compound  symmetry  system  expt.  functional  remark  result
Rb4CdAs2  R-3m  -  -  DFT-PBEsol  doubtful  average electronic part of the relative permittivity 5.371; direction-averaged n(0) 2.317
Co5Ni2Ge4  P3m1  -  -  DFT-r2SCAN  -  average DOS within approximately ±0.4 eV of the Fermi level 0.617 states/eV per atom; spin polarization P close to the Fermi level -33.72 %; maximum site-projected spin moment 1.939 μ_B
tetragonal YNbO4  I41/a  at 6 GPa  YNbO4 (C2/c) at ambient pressure: volume = 12.36 Å³/atom (diffraction)  DFT-HSE06  -  atomic volume 12 Å³/atom
ordered Sn0.25Si0.75O2  C2  biaxially strained by +1.5% in the (001) plane  -  DFT-PBEsol  -  ΔE vs. the undeformed cell 0.273 meV atom⁻¹; mean in-plane stress σ∥ (positive = tensile) 0.450 GPa
Cs6TaNbSe8  P-43m  lattice fixed to that of Cs6TaNbPo8  -  HLE17  -  conduction-band effective mass 1.85 m_e
TiMnIrNi  P42/mmc  -  -  DFT-PBEsol  doubtful: it relaxed to a cell whose proportions differ from the given one's by over 8%  elastic stiffness c13 186.1 GPa; elastic stiffness c33 367.4 GPa; elastic stiffness c44 141.8 GPa; maximum site-projected spin moment 2.373 μ_B; Hill-averaged Poisson ratio 0.290; isotropic aggregate VP 5.516 km/s
InGaS3  P61  uniaxial strain ε = -1.5% along [0001]  -  DFT-r2SCAN  -  direction-averaged hole mass mh (harmonic mean) 1.761 m_e; ΔE vs. the undeformed cell 0.974 meV atom⁻¹; longitudinal stress in uniaxial tension (+) or compression (−) -0.819 GPa
rock-salt GaTe  -  +1% [110] uniaxial strain, lateral dimensions fixed  unstrained GaTe (layered, C2/m): band gap = 1.66 eV (300 K)  vdW-DF3-opt1  -  calculated band gap 0.0 eV